formula & symmetry & case & experiment & theory & remark & result \\
\hline
cubic FeO$_{3}$Sr & - & - & saturation moment per atom = 0.7 μB (in a saturating field, 4 K, pulsed-field magnetization along [111]) & PBE & - & net magnetic moment 0.70 μB/atom \\
Ag$_{2}$H$_{6}$O$_{10}$SSe & P1 & on the lattice of Na2H6SeSO10 & - & vdW-DF-C09 & - & mean electron effective mass 0.60 m_e \\
LuMg$_{8}$Rb$_{2}$Sb$_{8}$Y & C2/m & +1% biaxial strain in the (001) plane & - & revPBE & - & mean electron effective mass 0.27 m_e \\
Ru₃PrC₂ & P6/mmm & - & - & PET-OMat-S (machine-learned potential) & without LO-TO splitting & highest zone-center phonon frequency 585 cm-1 \\
Cu$_{2}$Pt & P$\bar{3}$m1 & +1.5% biaxial strain in the (0001) plane & - & PET-MAD-S 1.6 (machine-learned potential) & - & energy relative to the unstrained cell 5.685 meV/atom; mean in-plane stress, positive in tension 4.526 GPa \\
BiO$_{4}$Ta & I4$_{1}$/amd & - & BiO4Ta (Pnna): volume = 13.72 Å³/atom (diffraction) & PBE & - & volume 16.3 Å³/atom \\
GaSb & - & - & - & PET-OMat-S (machine-learned potential) & - & volume 30.0 Å³/atom \\
Al$_{2}$As$_{5}$In$_{3}$ & R3m & +1% biaxial strain in the (0001) plane & - & PET-OMAD-S+D3(BJ) (machine-learned potential) & - & energy relative to the unstrained cell 2.078 meV/atom; mean in-plane stress, positive in tension 1.265 GPa \\
Si2CGe & P3m1 & -1% biaxial strain in the (0001) plane & - & PBEsol & - & volume 14.7 Å³/atom \\
AsIn$_{2}$P & P3m1 & - & - & PBE & doubtful: the gap is so narrow that the bands may be inverted & mean electron effective mass 0.03 m_e \\
BaCaTi₂O₆ & Fm3̄m & - & - & PBE & - & volume 12.4 Å³/atom \\
Ba$_{2}$O$_{6}$TiZr & Pmm2 & at 2 GPa & - & PBE & - & volume 14.1 Å³/atom \\